{"compound": "NbF₄(001) slab", "space_group": "I4/mmm", "method": "r²SCAN+rVV10", "valence band maximum below the vacuum level [eV]": 6.2}
{"compound": "AuBiPb₃S₅", "space_group": "Cm", "method": "HSE06", "calculated smallest direct band-gap energy Eg,dir [eV]": 0.55}
{"compound": "BeCd2ZnAs8", "space_group": "P-1", "system": "(110) surface", "method": "r²SCAN+rVV10", "specific surface energy [J/m^2]": 0.5}
{"compound": "Zr₉S₂", "space_group": "P2₁/c", "method": "PBEsol", "mean atomic volume [Å3/atom]": 20, "experimental value": "Zr9S2 (I41/amd): volume = 20.77 Å³/atom (diffraction)"}
{"compound": "Sb₂S₃", "space_group": "R3̄m", "method": "r²SCAN+D4", "heat of formation [eV/atom]": -0.2, "experimental value": "Sb2S3 (amorphous): formation enthalpy = -147 kJ/mol (298 K)"}
{"compound": "Te3Se3", "space_group": "R-3", "system": "(12-32) surface", "method": "r²SCAN+rVV10", "specific surface energy [J/m^2]": 0.3}
{"compound": "Sn₂In₄Cd₂AsP₇(111) slab", "space_group": "Cm", "method": "r²SCAN+rVV10", "remark": "may be polar", "specific surface energy [J/m^2]": 0.8}
{"compound": "Bi₂SnCs₅P", "space_group": "Pnma", "method": "r²SCAN+rVV10", "heat of formation [eV/atom]": -0.5}